With r²SCAN+D3(BJ), we obtain for K2CuAs in Cmcm (at 4.5 GPa) a calculated minimum vertical band gap of 1.391 eV. With GLLB-SC, we obtain for GeLiO$_5$Ta in C2/c, monoclinic (uniaxially strained by +2.4% along [010]) an electron band mass of 0.80 m_e. Calculations on CdP$_2$S$_6$Zn in C2, monoclinic ((001)-plane biaxial strain: +1%) with PBE+D3(BJ) yield a lattice constant a of 6.118 Å, a length of lattice vector b of 10.60 Å, a lattice parameter c of 6.706 Å, a mass density of 3.459 g/cc, an average nearest-neighbour interatomic distance of 2.160 Å and a d$_{min}$(Zn–first shell) of 2.564 Å. With WC, we obtain for CaO$_2$RuS in P4/mmm, tetragonal an electronic DOS in a window of about ±0.2 eV centered on the Fermi energy of 0.529 states/eV per atom. With GGA-PBE, we obtain for O$_6$Pb$_2$SnZr in R3m, rhombohedral an atomic volume of 14.7 Å^3/atom. Calculations on Li2BiSbO6 in R3 with GGA-PBE (remark: doubtful: it includes the strain energy of another functional's geometry) yield a formation enthalpy of -1.34 eV/atom. With r²SCAN+rVV10, we obtain for As$_2$Pb$_4$S$_5$Te$_2$ in R-3m, rhombohedral an atomic volume of 26.0 Å^3/atom. Calculations on CsCuCoF6 in Imma with r²SCAN yield a maximum local spin moment of 3.120 μ_B. With PET-OMat-S (machine-learned potential), we obtain for Co$_3$Ru$_3$Ta$_2$ in Pmmm, orthorhombic (under +6.75% shear between [010] and [100]) an energy relative to the unstrained structure of 30.07 meV/atom and a τ of 10.60 GPa. With GGA-PBE, we obtain for MnGa2Ge in P42/mnm a maximum local spin moment of 0.000 μ_B. Calculations on CdGe$_2$O$_7$Sn in C2, monoclinic (uniaxially strained by -2% along [100]) with r²SCAN yield a hole conductivity effective mass (directional harmonic mean) of 2.259 m_e, an energy relative to the unstrained structure of 2.426 meV/atom and a uniaxial stress (tension positive) of -2.878 GPa. Calculations on Br$_6$NaPb$_2$Rb in P4/mmm, tetragonal with LDA (remark: without LO-TO splitting) yield a highest Γ-point phonon frequency of 173 1/cm. Calculations on HfZr2GeO8 in I-4 (+1% biaxial strain in the (001) plane) with GGA-PBE yield a calculated minimum vertical band gap of 4.236 eV. Calculations on bcc titanium (at a pressure of 10 GPa) with LDA yield an atomic volume of 14.8 Å^3/atom. Measurements on Ti (Im-3m) at ambient pressure find a volume of 17.68 Å³/atom (298 K, diffraction). Calculations on Hf$_3$SSe$_5$ in R3, rhombohedral (+1% (0001) biaxial strain, out-of-plane dimension fixed) with r²SCAN+D3(BJ) (remark: doubtful) yield a hole conductivity effective mass (directional harmonic mean) of 0.626 m_e. Calculations on Nb$_4$P$_5$Ta in P-6m2, hexagonal ((0001)-plane biaxial strain: +1%) with GGA-PBEsol yield an energy relative to the unstrained structure of 2.345 meV/atom and an average in-plane normal stress (+ tensile, − compressive) of 2.436 GPa. With MACE-MPA-0 (machine-learned potential), we obtain for Co$_2$Fe$_2$MnNi in P4/mmm, tetragonal a K$_0$ of 177 GPa. Calculations on Ba2CaTi3O9 in Cmmm (+1.2% shear strain between [001] and [100]) with GGA-PBEsol yield an average nearest-neighbour interatomic distance of 2.113 Å, a d$_{min}$(Ti–first shell) of 1.942 Å and a distance from titanium to the furthest atom in its first coordination sphere of 1.998 Å. With GGA-PBEsol, we obtain for BrClInK in P4mm, tetragonal a hole conductivity effective mass (directional harmonic mean) of 1.074 m_e. Calculations on AlGa in Cm, monoclinic (under +6.75% shear between [001] and [010]) with rev-vdW-DF2 yield an electronic DOS in a window of about ±0.2 eV centered on the Fermi energy of 0.384 states/eV per atom. With HSE06@PBE, we obtain for trigermanium tetranitride in I-43d, cubic a calculated minimum vertical band gap of 3.360 eV. Calculations on a two-dimensional crystal of GeSc$_2$Te$_4$ with LDA yield an IP of 5.40 eV. Calculations on ZrSSe in P3m1 (-2.4% uniaxial strain along [11-20]) with optB88-vdW (remark: without LO-TO splitting) yield a highest Γ-point phonon frequency of 314 1/cm. Calculations on Cl$_3$Ge$_2$Hg$_2$N$_3$ in R3, rhombohedral with r²SCAN yield a hole conductivity effective mass (directional harmonic mean) of 0.755 m_e. With PBE+D3(BJ), we obtain for SSe$_7$W$_4$ in Pm, monoclinic a calculated energy band gap of 0.84 eV. Calculations on a two-dimensional crystal of GaInSe$_2$ (uniaxially strained in-plane by +0.8%, normal to a shortest lattice vector) with SCAN (remark: doubtful) yield an EA of 4.41 eV. Calculations on HfN$_5$Nb$_2$Zr$_2$ in R3m, rhombohedral with revTPSS yield an electronic DOS in a window of about ±0.2 eV centered on the Fermi energy of 0.351 states/eV per atom. Calculations on Zn2SnSe2Te in P3m1 (at 1.5 GPa) with HSE06@PBE yield a calculated energy band gap of 0.62 eV. Calculations on BaSrHfZrO6 in F-43m with GGA-PBE yield an atomic volume of 14.7 Å^3/atom. Calculations on GeSi3 in P3m1 (+1% biaxial strain in the (10-10) plane) with PET-OMat-S (machine-learned potential) yield an energy relative to the unstrained structure of 2.246 meV/atom and an average in-plane normal stress (+ tensile, − compressive) of 1.718 GPa. With GGA-PBE, we obtain for Cu$_2$La in P6/mmm, hexagonal (at a pressure of 3 GPa) an electronic DOS in a window of about ±0.2 eV centered on the Fermi energy of 0.635 states/eV per atom and an avg. Fermi velocity v$_F$ of 5.193 10⁵ m/s. With r²SCAN+D3(BJ), we obtain for zirconium(III) bromide in P6$_3$/mcm, hexagonal ((11-20)-plane biaxial strain: +1.6%) an energy relative to the unstrained structure of 2.382 meV/atom and an average in-plane normal stress (+ tensile, − compressive) of 0.831 GPa.